Computed values

With MACE-MPA-0+D3(BJ) (machine-learned potential), we obtain for W2S3Se (P-6m2) (P-6m2 order with 15% unlike pairs) a volume per atom of 19 Å^3/atom.
With GGA-PBEsol, we obtain for HfTi<sub>2</sub>NiSi<sub>4</sub> (Pm) a volume per atom of 15 Å^3/atom.
With MACE-MPA-0 (machine-learned potential), we obtain for HgV<sub>2</sub>S<sub>4</sub> (Fd-3m) a volume per atom of 20 Å^3/atom.
Calculations on Hf3TiO8 (P-4m2) with GGA-PBE yield a volume per atom of 11 Å^3/atom.
With GGA-PBE, we obtain for LaYTi<sub>2</sub>O<sub>6</sub> (P4/mmm) a volume per atom of 12 Å^3/atom.
Calculations on InAlAsBi (R3m) with SevenNet-l3i5 (machine-learned potential) yield a volume per atom of 32 Å^3/atom.
Calculations on MnSe (R-3m) (+2% biaxial strain in the (11-20) plane) with DFT-LDA yield a volume per atom of 19 Å^3/atom. As measured, unstrained MnSe (P63mc) has a volume of 24.70 Å³/atom (diffraction).
Calculations on Ga<sub>2</sub>AlPAs<sub>2</sub> (I-4m2) (-0.75% uniaxial strain along [100]) with GFN1-xTB (tight binding) yield a volume per atom of 23 Å^3/atom.
Calculations on niobium monophosphide (I4<sub>1</sub>md) with rSCAN yield a volume per atom of 16 Å^3/atom.
With r²SCAN, we obtain for Ge<sub>2</sub>In<sub>2</sub>STe<sub>4</sub> (Cm) a volume per atom of 30 Å^3/atom.
With PET-OMat-S (machine-learned potential), we obtain for TiVO3 (R-3) a volume per atom of 11 Å^3/atom.
Calculations on Na<sub>2</sub>TaNbP<sub>4</sub> (C2/m) with GGA-PBE yield a volume per atom of 19 Å^3/atom.
Calculations on beta-sodium tetrathioantimonate with GGA-PBE yield a volume per atom of 24 Å^3/atom. Experimentally, Na3SbS4 (P-421c) has a volume of 23.39 Å³/atom (diffraction).
With GGA-PBE, we obtain for MgFe<sub>6</sub>In<sub>6</sub> (P6/mmm) a volume per atom of 17 Å^3/atom.
With r²SCAN, we obtain for cubic vanadium(IV) carbide a volume per atom of 9 Å^3/atom. In experiments on it, the volume is 9.14 Å³/atom (diffraction).
Calculations on NbMoS2Se2 (R3m) with rev-vdW-DF2 yield a volume per atom of 20 Å^3/atom.
Calculations on MoSiC<sub>2</sub> (R3m) with r²SCAN yield a volume per atom of 12 Å^3/atom.
Calculations on Sc2MgO4 (R3m) with GGA-PBEsol yield a volume per atom of 12 Å^3/atom.
With SevenNet-0 (machine-learned potential), we obtain for Ca2CrO2Cl2 (I4/mmm) (remark: not the ground state) a volume per atom of 17 Å^3/atom.
Calculations on brucite-type H<sub>2</sub>CdO<sub>2</sub> (+0.5% biaxial strain in the (0001) plane) with DFT-LDA yield a volume per atom of 9 Å^3/atom. In experiments on unstrained H2CdO2 (Cm), the volume is 9.85 Å³/atom (diffraction).
With GGA-PBE, we obtain for Ge3Si (P-6m2) (-1% uniaxial strain along [0001]) a volume per atom of 23 Å^3/atom.
Calculations on Cd<sub>2</sub>AsI (P3m1) with PW91 yield a volume per atom of 30 Å^3/atom.
With SevenNet-0 (machine-learned potential), we obtain for Li<sub>2</sub>Fe<sub>3</sub>TeO<sub>8</sub> (P6<sub>3</sub>mc) (at 4.5 GPa) a volume per atom of 11 Å^3/atom.
With GGA-PBE, we obtain for MnFe<sub>3</sub> (C2/m) a volume per atom of 10 Å^3/atom.